TiSTe, sheet; DFT-r2SCAN (remark: doubtful); E_vac − EF: 5.1 eV
cubic KCdF3 (Pm-3m), at 1.5 GPa; SevenNet-0 (machine-learned potential); cell volume per atom: 17 Å³/atom [experiment: KCdF3 (Pnma) at ambient pressure: volume 16.13 Å³/atom (diffraction)]
tetragonal iron (Fe) (I4/mmm), ε_biax = +1% in the (001) plane; DFT-PBE; total magnetic moment per atom: 0.0 μ_B/atom [experiment: Fe (bct, I4/mmm): saturation moment per atom 2.2 μB (40 K, 0.8 nm film on MgO(001), Au capped, polarised neutron reflection)]
1T-titanium ditelluride; DFT-PBEsol; electronic density of states near the Fermi level (within about 0.2 eV): 0.457 states/eV per atom; ⟨vF⟩: 4.581 10⁵ m/s